First-principles data

r2SCAN+rVV10 gives cubic CdF2 a c33 of 196 GPa, a c44 of 25.4 GPa and a c66 of 25.4 GPa. Experiment gives it a C44 of 21.75 GPa (fluorite, single crystal, 300 K, ultrasonic). PBE+D3 predicts that titanite-type CaO5Si2 has a c33 of 355 GPa, a c44 of 25.6 GPa and a c66 of 89.9 GPa. BLYP predicts that rutile SnO2 in P42/mnm has a c33 of 353 GPa, a c44 of 80.4 GPa and a c66 of 167 GPa. When it is measured, the C33 is 449.6 GPa (cassiterite (rutile structure), 298 K), the C44 is 103 GPa (single crystal, ultrasonic pulse superposition) and the C66 is 207.4 GPa (cassiterite (rutile structure), 298 K). vdW-DF2 gives ZnSO4·7H2O in P212121 a c33 of 33.3 GPa, a c44 of 11.1 GPa and a c66 of 17.3 GPa. revPBE gives scheelite-type CaMoO4 in I41/a a c33 of 94.1 GPa, a c44 of 25.8 GPa and a c66 of 30.5 GPa. As measured, it has a C33 of 126.5 GPa (tetragonal, single crystal, 298 K), a C44 of 36.9 GPa (tetragonal 4/m, single crystal) and a C66 of 45.1 GPa (tetragonal, single crystal, 298 K). optB86b-vdW gives Al2Mg3O12Si3 in #230 a c33 of 285 GPa, a c44 of 87.5 GPa and a c66 of 87.5 GPa. In experiments on Al2Mg3O12Si3 (Ia-3d), the C44 is 92 GPa (pyrope, single crystal, 298 K, adiabatic). B3LYP predicts that CdSb-type SbZn has a c33 of 81.7 GPa, a c44 of 23.8 GPa and a c66 of 31.1 GPa. BEEF-vdW gives Bi2ZnB2O7 in Pba2 a c33 of 159 GPa, a c44 of 50.8 GPa and a c66 of 44.7 GPa.